Computed values

Compound  Space group  Case  Theory  Remark  Result  lab value
rock-salt ScN  Fm-3m  -  vdW-DF2  -  lattice constant a 4.576 Å  a = 4.44 Å (diffraction)
K3GdF6  P21/c  -  HSEsol  -  volume 18.6 Å³/atom  -
calcium metavanadate  C2/m, no. 12  -  BEEF-vdW  -  volume 15.2 Å³/atom  -
Cr2GeC MAX phase  P63/mmc  -  r2SCAN meta-GGA  -  lattice constant a 3.026 Å; lattice constant c 12.041 Å  a = 2.955, c = 12.107 Å (powder XRD)
potassium lead chloride  P2₁/c, no. 14  geometry: r2SCAN-rVV10  r2SCAN0  it relaxed far from the starting structure  calculated band gap 5.59 eV  band gap = 4.79 eV (monoclinic)
potassium triniobate  Cmcm, no. 63  -  SCAN  without LO-TO splitting  highest zone-center phonon 999 cm-1  -
Sc₂Co  I4/mcm, no. 140  -  r2SCAN+rVV10  in its own antiferromagnetic order  magnetic moment 0.00 μB/atom  -
Bi₂CdS₄  C2/m, no. 12  -  DFT (PBEsol)  -  formation energy -0.46 eV/atom  -
Ba₃Gd₂P₄S₁₆  Pbcn, no. 60  -  B3LYP  -  lattice constant a 19.810 Å; lattice constant b 10.587 Å; lattice constant c 13.122 Å  a = 19.127, b = 10.28, c = 12.648 Å (293 K, diffraction, on the paper's own axes)
Zr3Al  Pm-3m  -  r2SCAN+rVV10  -  spin moment of Zr 0.00 μB  -
tricobalt tetraoxide  Fd-3m, no. 227  -  PBE+U  -  spin moment of Co 2.41 μB  ordered moment = 3.02 μB (normal spinel, for Co)
fluorite-type lead difluoride  -  -  optB86b-vdW  -  bulk modulus 73 GPa  bulk modulus = 60.7 GPa (β)
calcite calcium carbonate  -  -  RPBE  -  bulk modulus 64 GPa  bulk modulus = 67 GPa (powder, synchrotron X-ray diffraction to 1.75 GPa)
antifluorite disodium selenide  -  geometry: r2SCAN-rVV10  G0W0@r2SCAN  -  calculated least direct gap 4.23 eV  -
FeAl  Pm-3m  -  DFT-LDA  -  formation energy -0.34 eV/atom  formation enthalpy = -50 kJ/mol (B2)
B1 magnesium monosulfide  -  -  LAK  -  calculated least direct gap 5.20 eV  -
skutterudite cobalt triarsenide  -  -  r2SCAN+D4  without LO-TO splitting  highest zone-center phonon 325 cm-1  -
RbClO3  R3m  -  r2SCAN+D4  -  volume 17.0 Å³/atom  volume = 17.51 Å³/atom (diffraction)
monoclinic zinc tungsten oxide  -  at the r2SCAN+D4 geometry  r2SCAN meta-GGA  of the electrons alone, at long wavelengths  refractive index 2.22; birefringence 0.158  refractive index = 2.19 (single crystal, at 633 nm)
dhcp lanthanum metal  P6₃/mmc, no. 194  -  HSE06 hybrid DFT  -  elastic constant C33 48.6 GPa; elastic constant C44 13.0 GPa; elastic constant C66 14.0 GPa  -
niobium tin carbide MAX phase  -  -  BEEF-vdW  -  isotropic shear modulus 81.1 GPa; isotropic Young's modulus 208 GPa; isotropic Poisson's ratio 0.281; elastic constant C11 253 GPa; elastic constant C12 94.8 GPa; elastic constant C13 120 GPa  Young's modulus = 216 GPa
honeycomb lithium iridate  -  -  r2SCANh  without LO-TO splitting  highest zone-center phonon 707 cm-1  highest zone-centre phonon = 640 cm⁻¹ (powder, micro-Raman)
hexagonal cupric sulfide  -  -  DFT-LDA  the same as without the splitting, since it is a metal in LDA  highest phonon at Γ with LO-TO splitting 456 cm⁻¹  -
Ti₂AlC MAX phase  -  -  MS2  -  formation energy -0.76 eV/atom  -